Computed values

## Sr$_{3}$InO (strontium indium oxide) in No. 221
BEEF-vdW results
lowest optical phonon at the zone centre (negative if imaginary): 79.95 cm⁻¹

## VIrCo intermetallic in No. 194, (0001) biaxial strain, ε = +1.5%
LDA results
volume: 12.1 Å³/atom

## Nb$_{6}$Cu$_{3}$Ag intermetallic in No. 38
AM05 results
remark: doubtful: it includes the strain energy of another functional's geometry
energy of mixing from Nb3Cu2 and Nb3Ag2 in the I4/mmm structure: 14.25 meV/atom

## monoclinic Ga$_{2}$O$_{3}$, (010) biaxial strain, ε = +3%
vdW-DF-cx results
volume: 11.3 Å³/atom
experimental value: unstrained Ga2O3 (C2/m): volume = 10.44 Å³/atom (273 K, diffraction)

## ordered Y$_{2}$Hf$_{0.5}$Zr$_{0.5}$N$_{3}$ in No. 12, (001) biaxial strain, ε = -3.6%
r2SCAN+SOC results
theoretical band gap: 0.00 eV

## ordered Cd$_{0.25}$Hg$_{0.25}$Zn$_{0.5}$Se in No. 156, at a pressure of 4 GPa
mTASK results
theoretical smallest direct gap: 1.534 eV

## Sr$_{2}$SnO$_{4}$ (strontium tin oxide) in No. 64
LDA+U results
mean electronic relative permittivity: 3.968
long-wavelength refractive index (mean over directions): 1.992

## LaPtAs (lanthanum platinum arsenide) in No. 194
SevenNet-0 (machine-learned potential) results
bulk modulus: 97 GPa

## wurtzite CdSe in P63mc, -1.5% biaxial strain in the (11-20) plane
r2SCAN results
lattice constant a: 4.314 Å
lattice constant c: 6.978 Å
density: 5.562 g/cm³
mean distance to the nearest neighbour: 2.643 Å
shortest distance from Se to its first shell of neighbours: 2.643 Å
longest distance from Se to its first shell of neighbours: 2.651 Å
experimental value: unstrained CdSe (wurtzite, P63mc): a = 4.3, c = 7.01 Å (300 K), density = 5.6738 g/cm³ (298 K, X-ray density)

## SrIrGa$_{3}$ intermetallic in No. 107
SCAN results
formation energy: -0.61 eV/atom

## ordered In$_{0.8}$Al$_{0.2}$Sb in No. 82
PBEsol results
elastic constant C44: 28.67 GPa
Poisson's ratio (Hill average): 0.287
Vickers hardness (empirical estimate): 3.324 GPa
longitudinal speed of sound in a polycrystal: 3.682 km/s
transverse speed of sound in a polycrystal: 2.011 km/s
elastic Debye temperature: 207.3 K

## KHCl2 in I4/mcm
PET-MAD-S 1.6 (machine-learned potential) results
formation energy: -1.43 eV/atom